With DFT (PBEsol), we obtain for orthorhombic TaGeSi (space group No. 26) a mass per unit volume of 9.846 g/cc, a mean nearest-neighbour distance of 2.561 Å, an a-axis length of 3.384 Å, a unit cell dimension b of 8.859 Å, a c of 6.338 Å and a mean bond length between the Ta site and its 9 nearest neighbours of 2.705 Å.
With DFT (PBE), we obtain for orthorhombic Li2Al (space group No. 63) a mass per unit volume of 1.377 g/cc, a mean nearest-neighbour distance of 2.706 Å, an a-axis length of 4.600 Å, a unit cell dimension b of 9.611 Å, a c of 4.458 Å and a mean bond length between the Al site and its 14 nearest neighbours of 2.949 Å.
Calculations on cubic CoNiSi (space group No. 216) with DFT (PBEsol) yield a mass per unit volume of 6.478 g/cc, a mean nearest-neighbour distance of 2.298 Å, an a-axis length of 5.306 Å and a mean bond length between the Co site and its 4 nearest neighbours of 2.298 Å.
Calculations on monoclinic Hf2Zr2S7Se (space group No. 8) with DFT (r2SCAN) yield a mass per unit volume of 4.910 g/cc, a mean nearest-neighbour distance of 2.557 Å, an a-axis length of 12.75 Å, a unit cell dimension b of 7.369 Å, a c of 7.405 Å and a conventional-cell β of 125.0 degrees.
With DFT (PBEsol), we obtain for monoclinic MgAl4SnN6 (space group No. 8) a mass per unit volume of 4.035 g/cc, a mean nearest-neighbour distance of 1.913 Å, an a-axis length of 5.567 Å, a unit cell dimension b of 9.655 Å, a c of 5.130 Å and a conventional-cell β of 90.11 degrees.
With rev-vdW-DF2, we obtain for hexagonal NbWS4 (space group No. 187) a mass per unit volume of 6.002 g/cc, a mean nearest-neighbour distance of 2.447 Å, an a-axis length of 3.249 Å, a c of 12.26 Å and a mean bond length between the S site and its 3 nearest neighbours of 2.447 Å.
Calculations on rhombohedral NaY2FeO6 (space group No. 148) with DFT (r2SCAN) yield a mass per unit volume of 5.034 g/cc, a mean nearest-neighbour distance of 1.962 Å, an a-axis length of 5.601 Å, a c of 12.85 Å and a mean bond length between the Y site and its 3 nearest neighbours of 2.232 Å.
With DFT (PBE), we obtain for orthorhombic MnFePt2 (space group No. 47) (remark: not the ground state) a mass per unit volume of 14.34 g/cc, a mean nearest-neighbour distance of 2.701 Å, an a-axis length of 2.803 Å, a unit cell dimension b of 3.678 Å, a c of 5.625 Å and a mean bond length between the Pt site and its 12 nearest neighbours of 2.740 Å.
With DFT (PBEsol), we obtain for hexagonal NbAs (space group No. 187) a mass per unit volume of 8.135 g/cc, a mean nearest-neighbour distance of 2.608 Å, an a-axis length of 3.381 Å, a c of 3.460 Å and a mean bond length between the As site and its 6 nearest neighbours of 2.608 Å. Experiment gives NbAs (tetragonal, I41md) a density of 7.93 g/cm³.
With DFT (PBEsol), we obtain for orthorhombic LiLaGeP2 (space group No. 47) a mass per unit volume of 4.944 g/cc, a mean nearest-neighbour distance of 2.605 Å, an a-axis length of 3.944 Å, a unit cell dimension b of 4.046 Å, a c of 5.903 Å and a mean bond length between the Ge site and its 8 nearest neighbours of 2.749 Å.
Calculations on cubic Co5C8 (space group No. 216) with DFT (PBEsol) yield a mass per unit volume of 4.640 g/cc, a mean nearest-neighbour distance of 1.783 Å, an a-axis length of 8.239 Å and an average distance from the C site to its first coordination shell of 1.777 Å.
Calculations on B20 CoSi (-1% (001) biaxial strain) with DFT (PBEsol) yield a mass per unit volume of 6.933 g/cc, a mean nearest-neighbour distance of 2.290 Å, a shortest Co–neighbor distance in the first coordination shell of 2.290 Å, a longest Co bond length in the first coordination shell of 2.704 Å and an out-of-plane strain normal to (001) of 0.815 %. Measurements on unstrained CoSi (P213) find a density of 6.58 g/cm³.
With DFT (PBE), we obtain for orthorhombic In2CO (space group No. 74) a mass per unit volume of 7.715 g/cc, a mean nearest-neighbour distance of 2.361 Å, an a-axis length of 6.775 Å, a unit cell dimension b of 9.748 Å and a c of 6.717 Å.
Calculations on rhombohedral LiMoSe2 (space group No. 166) with DFT (r2SCAN) yield a mass per unit volume of 6.052 g/cc, a mean nearest-neighbour distance of 2.616 Å, an a-axis length of 3.471 Å, a c of 20.58 Å and a mean bond length between the Se site and its 6 nearest neighbours of 2.638 Å.
With DFT (PBEsol), we obtain for orthorhombic ordered Ta1.5Nb1.5In (space group No. 25) a mass per unit volume of 11.98 g/cc, a mean nearest-neighbour distance of 2.678 Å, an a-axis length of 5.207 Å, a unit cell dimension b of 5.316 Å, a c of 5.264 Å and a mean bond length between the In site and its 12 nearest neighbours of 2.942 Å.
Calculations on rhombohedral AlNb2Mo3Co7 (space group No. 160) with DFT (PBEsol) yield a mass per unit volume of 9.328 g/cc, a mean nearest-neighbour distance of 2.442 Å, an a-axis length of 4.727 Å, a c of 25.20 Å and a mean bond length between the Al site and its 16 nearest neighbours of 2.761 Å.
Calculations on tetragonal Ba2FeMoO6 (space group No. 123) (P4/mmm configuration, 33% heteroatomic pairs) with DFT (PBEsol) yield a mass per unit volume of 6.692 g/cc and a mean nearest-neighbour distance of 2.109 Å.
With DFT (PBEsol), we obtain for cubic LiAg2Ga (space group No. 225) a mass per unit volume of 7.971 g/cc, a mean nearest-neighbour distance of 2.705 Å, an a-axis length of 6.246 Å and a mean bond length between the Ga site and its 8 nearest neighbours of 2.705 Å.
Calculations on monoclinic VHfSSe3 (space group No. 6) with PBE+D3(BJ) yield a mass per unit volume of 6.610 g/cc, a mean nearest-neighbour distance of 2.484 Å, an a-axis length of 5.881 Å, a unit cell dimension b of 3.499 Å, a c of 6.085 Å and a conventional-cell β of 90.07 degrees.
With DFT (PBEsol), we obtain for hexagonal WNbCN (space group No. 187) a mass per unit volume of 10.41 g/cc, a mean nearest-neighbour distance of 2.074 Å, an a-axis length of 3.592 Å, a c of 4.323 Å and a mean bond length between the W site and its 5 nearest neighbours of 2.109 Å.
With DFT (PBE), we obtain for RbAu (space group Pm-3m) a mass per unit volume of 6.340 g/cc, a mean nearest-neighbour distance of 3.635 Å, an a-axis length of 4.198 Å and a mean bond length between the Rb site and its 8 nearest neighbours of 3.635 Å. When it is measured, the density is 6.78 g/cm³ (CsCl type) and a = 4.107 Å (diffraction).
With DFT (PBEsol), we obtain for trigonal LaSbIn2O6 (space group No. 164) a mass per unit volume of 6.483 g/cc, a mean nearest-neighbour distance of 2.167 Å, an a-axis length of 3.742 Å, a c of 12.38 Å and a mean bond length between the Sb site and its 6 nearest neighbours of 2.363 Å.
Calculations on TiTaPtZn (space group P4mm) with DFT (r2SCAN) yield a mass per unit volume of 12.76 g/cc, a mean nearest-neighbour distance of 2.752 Å, an a-axis length of 3.363 Å, a c of 5.631 Å and a mean bond length between the Ti site and its 10 nearest neighbours of 2.761 Å.
Calculations on orthorhombic ordered MoS1.5Se0.5 (space group No. 31) with PBE+D3(BJ) yield a mass per unit volume of 5.687 g/cc, a mean nearest-neighbour distance of 2.419 Å, an a-axis length of 3.179 Å, a unit cell dimension b of 5.501 Å and a c of 12.26 Å.
With r²SCAN+rVV10, we obtain for rhombohedral PbNbCSn (space group No. 160) a mass per unit volume of 7.944 g/cc, a mean nearest-neighbour distance of 2.349 Å, an a-axis length of 3.380 Å, a c of 27.30 Å and a mean bond length between the Nb site and its 3 nearest neighbours of 2.039 Å.
With DFT-LDA, we obtain for PtPdSi2 (space group Cc) a mass per unit volume of 10.21 g/cc, a mean nearest-neighbour distance of 2.416 Å, an a-axis length of 7.053 Å, a unit cell dimension b of 11.08 Å, a c of 6.914 Å and a conventional-cell β of 120.5 degrees.
Calculations on GaAs with DFT (PBE) yield a mass per unit volume of 5.005 g/cc, a mean nearest-neighbour distance of 2.498 Å, an a-axis length of 5.769 Å and a mean bond length between the As site and its 4 nearest neighbours of 2.498 Å. As measured, it has a density of 5.317 g/cm³ (zincblende, 300 K) and a = 5.653 Å (zincblende, table headed low temperature).
With DFT (PBE), we obtain for Cr3Si-type Ta3Si (+3% [110] uniaxial strain) a mass per unit volume of 13.92 g/cc, a mean nearest-neighbour distance of 2.640 Å, a shortest Ta–neighbor distance in the first coordination shell of 2.551 Å, a longest Ta bond length in the first coordination shell of 3.216 Å and a mean lateral strain ε_lat of -0.922 %. As measured, unstrained Ta3Si (PTi3 type, P42/n) has a density of 14.11 g/cm³.
Calculations on orthorhombic RuCoPtSi6 (space group No. 65) with DFT (PBE) yield a mass per unit volume of 6.560 g/cc, a mean nearest-neighbour distance of 2.392 Å, an a-axis length of 5.466 Å, a unit cell dimension b of 17.66 Å and a c of 5.492 Å.
With DFT-LDA, we obtain for rhombohedral ZnMnSeTe (space group No. 166) a mass per unit volume of 7.152 g/cc, a mean nearest-neighbour distance of 2.600 Å, an a-axis length of 3.657 Å, a c of 39.32 Å and a mean bond length between the Zn site and its 6 nearest neighbours of 2.742 Å.
With DFT (r2SCAN), we obtain for orthorhombic ordered Sn0.5Si0.5O2 (space group No. 51) a mass per unit volume of 2.640 g/cc, a mean nearest-neighbour distance of 1.705 Å, an a-axis length of 5.534 Å, a unit cell dimension b of 5.711 Å, a c of 8.389 Å and a mean bond length between the Sn site and its 4 nearest neighbours of 1.899 Å.
Calculations on CuInSe2 (space group P63/mmc) with DFT (PBE) yield a mass per unit volume of 5.062 g/cc, a mean nearest-neighbour distance of 2.396 Å, an a-axis length of 4.143 Å, a c of 14.85 Å and an average distance from the Se site to its first coordination shell of 2.262 Å. Measurements on CuInSe2 (chalcopyrite, I-42d) find a density of 5.77 g/cm³.